Calculated properties

r2SCAN run on orthorhombic Rb2MgMn2ZnAs4 in C222 finished: volume = 25.6 Å³ per atom
r2SCAN run on Sc2GaN in P63/mmc finished: volume = 15.7 Å³ per atom
r2SCAN+U run on monoclinic VSiO3 in C2/c finished: volume = 10.5 Å³ per atom
r2SCAN run on calcium-ferrite-type CaGa2O4 in Pnma finished: volume = 10.3 Å³ per atom [experimental value: CaGa2O4 (P21/c): volume = 13.29 Å³/atom (diffraction)]
r2SCAN run on ThMgCu in P-62m finished: volume = 22.1 Å³ per atom
r2SCAN run on Th3Co in Pnma finished: volume = 27.0 Å³ per atom
HSE06 run on half-Heusler TiIrAs finished: volume = 16.9 Å³ per atom
HSE06 run on rhombohedral LiCu3HfTeS3 in R3m finished: volume = 21.2 Å³ per atom
r2SCAN run on hexagonal ZnBe2S3 in P61 finished: volume = 16.0 Å³ per atom
r2SCAN+rVV10 run on orthorhombic Be2TeSe in Pca21 finished: volume = 19.6 Å³ per atom
r2SCAN+U run on NiMo2O7 in P21212 finished: volume = 15.0 Å³ per atom
r2SCAN run on cubic Ba2IrTaO6 in Fm-3m finished: volume = 13.4 Å³ per atom
r2SCAN run on cubic LiIr2Ge in Fm-3m finished: volume = 12.8 Å³ per atom
r2SCAN run on rhombohedral Mg2Ni3P in R-3m finished: volume = 12.6 Å³ per atom
r2SCAN+rVV10 run on rhombohedral K4Ti9Sb6Te6 in R-3m finished: volume = 26.9 Å³ per atom
r2SCAN run on monoclinic La23MoO24(O2)12 in Pm finished: volume = 15.4 Å³ per atom
r2SCAN run on Pt in Fm-3m, no spin finished: volume = 15.3 Å³ per atom [experimental value: Pt (Fm-3m): volume = 15.09 Å³/atom (diffraction)]
r2SCAN+rVV10 run on monoclinic Hg2CdS3 in Cc finished: volume = 25.4 Å³ per atom
r2SCAN+rVV10 run on trigonal Na2SeS in P-3m1 finished: volume = 22.9 Å³ per atom
PBEsol run on CaGeO3 perovskite in Pnma finished: volume = 10.4 Å³ per atom [experimental value: volume = 10.32 Å³/atom (diffraction)]
r2SCAN+rVV10 run on InSn2S6 in P-3m1 finished: volume = 22.8 Å³ per atom
r2SCAN run on hexagonal Mg5Ti3O8 in P-6m2 finished: volume = 9.4 Å³ per atom
r2SCAN run on trigonal Y2AuAlO5 in P31m finished: volume = 13.7 Å³ per atom
r2SCAN+U run on tetragonal CoVO4 in I41md finished: volume = 9.2 Å³ per atom